Compound  Space group  Case  measured  Functional  Result
copper antimony diselenide (CuSbSe2)  Pmn2_1, No. 31  -  CuSbSe2 (Pnma): band gap = 1.09 eV  PBE+D3(BJ)  calculated band-gap energy 0.00 eV
GeBiSbS4  R3m  -  -  DFT-LDA  mean atomic volume 22.2 Å3/atom
As1 Co1 Cu1 Sb1  P3m1, No. 156  -  -  DFT (PBEsol)  unit cell dimension a 3.816 angstrom; lattice constant c 5.074 angstrom; ρ 8.283 g/cm3; average nearest-neighbor distance ⟨dNN⟩ 2.440 angstrom
Li13Sn5  P-3m1  +1.6% uniaxial strain along [1-100], other dimensions held  -  r2SCAN meta-GGA  calculated band-gap energy 0.00 eV
Nb3 Ni4 Si4 W1  Pm, No. 6  biaxially strained by -1.6% in the (001) plane  -  PET-MAD-S 1.6 (machine-learned potential)  mean atomic volume 12.9 Å3/atom
C4 V3 Zr3  P3m1, No. 156  -  -  PET-OMat-S (machine-learned potential)  minimum optical phonon frequency ω_min at the Γ point (imaginary modes negative) -51.87 1/cm
Si4 Ta1 Ti2 Zr1  Pmm2, No. 25  -  -  PW91  electronic DOS in a window of about ±0.2 eV centered on the Fermi energy 0.536 states/eV per atom
zinc(II) sulfide (ZnS)  P3m1, No. 156  biaxially strained by -3.6% in the (0001) plane  unstrained ZnS (16-layer polytype, P63mc): volume = 19.78 Å³/atom (diffraction)  MACE-MPA-0 (machine-learned potential)  mean atomic volume 19.2 Å3/atom